First-principles data

trigonal In2MoO6 (space group P-31m) / DFT-PBEsol / lowest optical phonon at the zone centre (negative if imaginary) 53.35 cm⁻¹ / mean electronic relative permittivity 7.041 / long-wavelength refractive index (mean over directions) 2.653 / birefringence (extraordinary less ordinary index) 0.168
tetragonal ZrMnAuIn (space group P4mm), +2% biaxial strain in the (110) plane / DFT-PBE / lattice constant a 3.472 Å / lattice constant c 6.543 Å / density 9.648 g/cm³ / mean distance to the nearest neighbour 2.871 Å / shortest distance from In to its first shell of neighbours 2.926 Å / longest distance from In to its first shell of neighbours 3.472 Å
Pb2SiGe3 (space group Cm) / DFT-PBE / density of states within about 0.2 eV of the Fermi level 0.133 states/eV per atom / shear modulus (Hill average) 25.46 GPa / Young's modulus (Hill average) 64.07 GPa / Poisson's ratio (Hill average) 0.258 / longitudinal speed of sound in a polycrystal 3.533 km/s / transverse speed of sound in a polycrystal 2.017 km/s
hexagonal Na2S (space group P63/mmc) / DFT (LDA) / volume 18.9 Å³ per atom [experiment: Na2S (Fm-3m): volume 23.39 Å³/atom (diffraction)]
orthorhombic Pt3AlPb2I2 (space group Imm2) / rev-vdW-DF2 / density of states within about 0.2 eV of the Fermi level 0.391 states/eV per atom
Ge2S3Se, ultrathin sheet, on the lattice of Sn2S3Se / HSEsol (remark: doubtful) / electron affinity 5.81 eV
cubic LuYOsZn (space group F-43m) / DFT-PBE / energy of formation -0.34 eV per atom
rhombohedral Pt3PO4F3 (space group R3) / vdW-DF-cx / volume 15.1 Å³ per atom
Hf2CS MAX phase / PET-OMAD-S (machine-learned potential) / volume 14.5 Å³ per atom
orthorhombic Ca2Cr2O5 (space group Pbam), +1% biaxial strain in the (001) plane / DFT-PBEsol (remark: not the ground state) / net moment 0.66 μB per atom
tetragonal LaMn2Ge2C (space group P4/mmm) / DFT-PBE / net moment 0.21 μB per atom
Zn2SSe (space group P3m1), +2% biaxial strain in the (11-20) plane / DFT-PBEsol / hole mass (harmonic mean over directions) 0.323 m_e / energy relative to the unstrained cell 5.960 meV/atom / mean in-plane stress, positive in tension 2.513 GPa